Ni12AlSi3 (space group P4/mmm), uniaxially strained by +4.5% along [001], zero transverse strain by PET-OMat-S (machine-learned potential) -> strain energy per atom 19.49 meV per atom, uniaxial stress (tension positive) 12.23 GPa
Zr4InSiC2 (space group P-6m2) by r2SCAN-L -> density of electronic states g(E) within roughly 0.2 eV on either side of the Fermi level 0.389 states/eV per atom
Ti3VS3Se5 (space group P3m1), -1.5% uniaxial strain parallel to [1-100] by rev-vdW-DF2 -> strain averaged over the two transverse directions 0.415 %
sulfur dioxide (SO2) (space group Aea2), under 0.5 GPa pressure by GW (G₀W₀@r2SCAN) -> calculated bandgap energy 6.70 eV
SrLa2Te2F4 (space group I4/mmm), -1% uniaxial strain along [001] by PBEsol+D3 -> calculated bandgap energy 0.82 eV
Ti5WMn4 (space group P4/mmm), under 4 GPa pressure by PBEsol -> density of electronic states g(E) within roughly 0.2 eV on either side of the Fermi level 1.123 states/eV per atom
C8H8O2Se2 (space group P-1), on the lattice of C8H8O2S2 by r2SCAN -> electron effective mass 1.95 m_0
ReFe6Ge6 (space group P6/mmm) by r2SCAN -> net magnetic moment μ 1.11 μB per atom
Rb2AgAuH6 (space group I4/mmm) by WC -> second-order elastic constant C13 10.44 GPa, second-order elastic constant C33 31.88 GPa, second-order elastic constant C44 13.20 GPa, Hill-averaged Poisson ratio 0.205, longitudinal sound velocity vl (polycrystalline) 2.454 km/s, transverse wave speed cT in a polycrystalline solid 1.495 km/s
palmierite-type Ba3Nb2O8 (space group R-3m), at 3 GPa by PBEsol -> volume per atom 16.3 Å³ per atom; vs experimental value: Ba3Nb2O8 (R-3m) at ambient pressure: volume 17.29 Å³/atom (diffraction)
YTaGa (space group P4/nmm) by HSE06 (remark: without LO-TO splitting) -> maximum zone-center phonon frequency (no LO-TO splitting) 207 cm-1
CsIrS2 (space group R3m) by HSE06 -> Debye temperature ΘD from the average sound velocity 285.9 K
ScPd5In2 (space group I4/mmm) by PBEsol -> calculated bandgap energy 0.00 eV
CoCu5Ni2 (space group I4/mmm) by PBEsol -> incompressibility 188 GPa
CoCu5Al (space group I4mm) by PBEsol -> volume per atom 11.7 Å³ per atom
Li2MnSiSe4 (space group I-42m), biaxial ε∥ = +2.25%, (001) plane by MS2 (remark: doubtful) -> direction-averaged hole mass mh (harmonic mean) 1.475 m_0
MnB2GeO6 (space group R-3), ferromagnetic order by HSE06 -> calculated bandgap energy 4.96 eV
Ag3PO4 (space group Pnma) by LDA (remark: doubtful: it includes the strain energy of another functional's geometry) -> enthalpy of formation -1.24 eV per atom; vs experimental value: Ag3PO4 (cubic, P-43n): formation enthalpy -990 kJ/mol (298 K)
Ni5Au2Sb (space group I4/mmm), in the Ni5Mn2Sb lattice by LAK -> density of electronic states g(E) within roughly 0.2 eV on either side of the Fermi level 0.727 states/eV per atom
ScPt2Al (space group Fm-3m) by BEEF-vdW -> volume per atom 16.5 Å³ per atom
Fr8Pd4SbAs3 (space group Imm2) by PET-MAD-S 1.6 (machine-learned potential) -> enthalpy of formation -0.43 eV per atom
SnGe5N8 (space group F-43m) by PBEsol -> static k value 16.7
WPt4 (space group I4/m) by PBEsol -> density of electronic states g(E) within roughly 0.2 eV on either side of the Fermi level 0.852 states/eV per atom, Hill shear modulus 125.6 GPa, Young's modulus E in the Hill approximation 331.7 GPa, second-order elastic constant C11 451.0 GPa, second-order elastic constant C12 222.2 GPa, second-order elastic constant C13 246.7 GPa
AuNiS2 (space group P63/mmc) by PET-OMat-S (machine-learned potential) -> incompressibility 86 GPa